{"compound": "Rb2PbCd2S4", "space_group": "C2/m", "method": "r2SCAN meta-GGA", "theoretical direct gap E_g,dir [eV]": 2.393}
{"compound": "Ta2GaC MAX phase", "space_group": "P6_3/mmc", "method": "HSE06 hybrid DFT", "ΔH_f [eV atom⁻¹]": -0.7}
{"compound": "ordered Ba0.5Sr0.5Te", "space_group": "P4/mmm", "system": "under uniaxial strain of +1% in the [001] direction", "method": "r2SCAN meta-GGA", "elastic strain energy [meV/atom]": 0.859, "longitudinal stress in uniaxial tension (+) or compression (−) [GPa]": 0.701}
{"compound": "Ta2PdSi2", "space_group": "Immm", "method": "DFT-LDA", "average volume per atom [A^3/atom]": 15}
{"compound": "Ca3AuSn2", "space_group": "P4/mmm", "method": "DFT (PBEsol)", "remark": "without LO-TO splitting", "highest phonon wavenumber at q = 0 (without LO–TO splitting) [cm⁻¹]": 191}
{"compound": "Ag2In", "space_group": "Cmcm", "system": "-0.75% biaxial strain in the (001) plane", "method": "HISS", "theoretical E_g [eV]": 0.0}
{"compound": "AgZn2AlSe3S", "space_group": "Cm", "method": "HSE06 hybrid DFT", "remark": "doubtful: it includes the strain energy of another functional's geometry", "mixing enthalpy with respect to I-42m AgZn2AlSe4 and I-42m AgZn2AlS4 [meV/atom]": 4.175}
{"compound": "CrIr3", "space_group": "Pm-3m", "system": "+0.75% biaxial strain in the (110) plane", "method": "LDA (VWN)", "electronic density of states near the Fermi level (within about 0.2 eV) [states/eV per atom]": 0.764, "mean Fermi velocity ⟨v_F⟩ [10⁵ m/s]": 5.337, "spin polarization ratio near the Fermi energy [%]": 40.15, "maximum site-projected spin moment [μB]": 1.531}
{"compound": "WTaC2", "space_group": "Pmm2", "method": "MACE-MPA-0 (machine-learned potential)", "remark": "without LO-TO splitting", "highest phonon wavenumber at q = 0 (without LO–TO splitting) [cm⁻¹]": 595}
{"compound": "Rb2LuGaBr3Cl3", "space_group": "P1", "method": "DFT (PBEsol)", "remark": "doubtful: the cell and its end members may not have kept one structure", "mixing enthalpy with respect to R-3 Rb2LuGaBr6 and R-3 Rb2LuGaCl6 [meV/atom]": -2.893}
{"compound": "Heusler ZrPd2Al", "space_group": "Fm-3m", "system": "+3% biaxial strain in the (001) plane, other dimensions held", "method": "v2-sregTM", "theoretical E_g [eV]": 0.0, "observed": "unstrained ZrPd2Al (Heusler, Fm-3m): band gap 0 eV (a metal, no gap)"}
{"compound": "BeCu2SnS4", "space_group": "I-42m", "method": "optB86b-vdW", "average volume per atom [A^3/atom]": 18}
{"compound": "MgAl2B6", "space_group": "R-3m", "method": "PET-OMAD-S (machine-learned potential)", "ΔH_f [eV atom⁻¹]": -0.1}
{"compound": "copper(II) molybdate-III", "method": "r2SCAN meta-GGA", "remark": "not the ground state", "wavenumber of the lowest-lying optical phonon at the Brillouin zone centre (negative if imaginary) [cm⁻¹]": 105.9}
{"compound": "ordered Ta1.5Nb0.5W", "space_group": "Cmm2", "method": "DFT-LDA", "average volume per atom [A^3/atom]": 17}
{"compound": "BaPbBiTaO6", "space_group": "Cm", "method": "r²SCAN+rVV10", "CBM effective mass [m_e]": 0.61}
{"compound": "Mg2CdZn3O6", "space_group": "P3m1", "method": "r2SCAN meta-GGA", "harmonic average of the effective mass of holes over crystal directions [m_e]": 1.176}
{"compound": "CuInTe2 (copper indium telluride)", "space_group": "Pmn2_1", "method": "r2SCAN meta-GGA", "wavenumber of the lowest-lying optical phonon at the Brillouin zone centre (negative if imaginary) [cm⁻¹]": 40.45, "direction-averaged lattice contribution to the thermal conductivity at 300 K [W/(m K)]": 4.844, "isotropic average of the lattice thermal conductivity tensor at 300 K in the absence of isotopic disorder [W/(m K)]": 4.881, "observed": "CuInTe2 (I-42d): thermal conductivity 6.2 W/(m K) (295 K)"}
{"compound": "LaScO3", "space_group": "P-6m2", "system": "on the lattice of LaYO3", "method": "PBE0", "theoretical E_g [eV]": 3.6, "observed": "unstrained LaScO3 (Pnma): band gap 6.0 eV (onset of optical conductivity)"}
{"compound": "ordered Ti0.25Zr0.75O2", "space_group": "I-42m", "method": "r2SCAN meta-GGA", "remark": "without LO-TO splitting", "highest phonon wavenumber at q = 0 (without LO–TO splitting) [cm⁻¹]": 747}
{"compound": "TiMoSi", "space_group": "Ima2", "method": "PET-MAD-S 1.6 (machine-learned potential)", "transverse sound velocity v_t of the polycrystalline aggregate [km s⁻¹]": 4.224, "Debye temperature derived from elastic moduli [K]": 567.5}
{"compound": "Rb2TlI3", "space_group": "Immm", "system": "biaxial ε_∥ = -1.5%, (001) plane", "method": "r2SCAN meta-GGA", "elastic strain energy [meV/atom]": 1.485, "avg. in-plane stress (+ = tension) [GPa]": -0.339}
{"compound": "YScAlN3", "space_group": "P3m1", "system": "under uniaxial strain of +2.4% in the [1-100] direction", "method": "rev-vdW-DF2", "average volume per atom [A^3/atom]": 12}
{"compound": "Ca2La4CoNi3", "space_group": "Cm", "method": "AM05", "electronic density of states near the Fermi level (within about 0.2 eV) [states/eV per atom]": 0.859}
{"compound": "ordered Mg0.5Cd0.5Se", "space_group": "R3m", "method": "B3LYP", "theoretical direct gap E_g,dir [eV]": 2.615}
{"compound": "ScRuGa5", "space_group": "P4/mmm", "method": "DFT (PBEsol)", "wavenumber of the lowest-lying optical phonon at the Brillouin zone centre (negative if imaginary) [cm⁻¹]": 92.61}
{"compound": "Li2LaAlTe4", "space_group": "P2/m", "method": "AM05", "average volume per atom [A^3/atom]": 28}
{"compound": "Sc2AlN3", "space_group": "Immm", "system": "at 5 GPa", "method": "HSE06 hybrid DFT", "theoretical E_g [eV]": 1.5}
{"compound": "MgAu2Se4", "space_group": "I4_1/a", "method": "DFT (PBEsol)", "remark": "doubtful: the gap is so narrow that the bands may be inverted", "harmonic average of the effective mass of holes over crystal directions [m_e]": 0.741}
{"compound": "FrCdCl3", "space_group": "Pm-3m", "system": "+2.25% [110]/[001] shear strain", "method": "r2SCAN meta-GGA", "elastic strain energy [meV/atom]": 0.755, "shearing stress [GPa]": 0.364}
{"compound": "SrPb3S4", "space_group": "R-3m", "system": "+1% uniaxial strain along [1-100]", "method": "DFT (PBEsol)", "elastic strain energy [meV/atom]": 0.517, "longitudinal stress in uniaxial tension (+) or compression (−) [GPa]": 0.640}
{"compound": "BaSr3Pt4Ni4", "space_group": "Pmm2", "method": "DFT (PBEsol)", "B_0 [GPa]": 110}